Compound & Symmetry & Case & Functional & Result & measured \\
\hline
NbRu4Mo & C2/m & - & MACE-MPA-0 (machine-learned potential) & ΔH$_f$ 0.13 eV per atom & - \\
ruthenium cobalt lead oxide (RuCoPbO$_6$) & P312 & -2.25% uniaxial strain parallel to [0001] & LDA & magnetic moment per atom 0.00 μB per atom & - \\
ordered Hf$_{0.75}$Zr$_{0.25}$PdGe & Pm & (001) plane strained biaxially by +1% & PBE0 & strain energy per atom 3.116 meV per atom; avg. in-plane stress (+ = tension) 2.897 GPa & - \\
Rb3PoF & Pm-3m & - & PBEsol & K$_0$ 19 GPa & - \\
ruthenium germanide (RuGe$_2$) & Cmce & - & HSE06 & electronic density of states near the Fermi level (within about 0.4 eV) 0.433 states/eV per atom & - \\
baddeleyite-type TiO2 & P21/c & +3% uniaxial strain along [010] & r²SCAN & atomic volume 9.8 Å³/atom & unstrained TiO2 (P21/c): volume 8.68 Å³/atom (diffraction) \\
manganese iron germanide (MnFeGe) & Pmmn & - & PBEsol & lowest zone-centre optic mode frequency (negative when imaginary) 87.96 1/cm & - \\
Ag2CdSnSSe3 & Amm2 & - & PBEsol & electronic density of states near the Fermi level (within about 0.4 eV) 0.308 states/eV per atom & - \\
montroydite (HgO) & Pnma & -1.5% uniaxial strain along [100] & rev-vdW-DF2 & lowest zone-centre optic mode frequency (negative when imaginary) 34.44 1/cm & - \\
ordered Sn$_{0.75}$Ge$_{0.25}$O$_2$ & Pmmm & (010) plane strained biaxially by -1% & r²SCAN & computed minimum direct band gap 1.729 eV & - \\
calcium iridium oxide (CaIrO$_3$) & P6$_3$22 & (0001) plane strained biaxially by +1.5% & r²SCAN & electronic density of states near the Fermi level (within about 0.2 eV) 0.546 states/eV per atom; avg. in-plane stress (+ = tension) 2.620 GPa & - \\
magnesium zinc cadmium oxide (Mg$_4$ZnCdO$_6$) & C2 & -1% uniaxial strain parallel to [010] & r²SCAN & computed VBM–CBM gap 2.69 eV & - \\
titanium tantalum selenide (TiTaSe$_4$) & C2/m & - & r2SCAN+rVV10 & density 6.786 g/cc; average nearest-neighbor distance 2.567 Å; a 13.81 Å; b-axis length 3.520 Å; c-axis length 6.110 Å; lattice parameter β (conventional cell) 116.2 ° & - \\
PtRhCo$_8$ intermetallic & P4/m & (001) plane strained biaxially by +2% & r²SCAN & magnetic moment per atom 1.67 μB per atom & - \\
Hf$_4$Si$_2$CO & P$\bar{3}$m1 & - & HSE06 & computed VBM–CBM gap 0.00 eV & - \\
scandium silver chromium oxide (ScAgCr$_2$O$_8$) & I$\bar{4}$m2 & under 4 GPa & PBEsol & computed minimum direct band gap 0.433 eV & - \\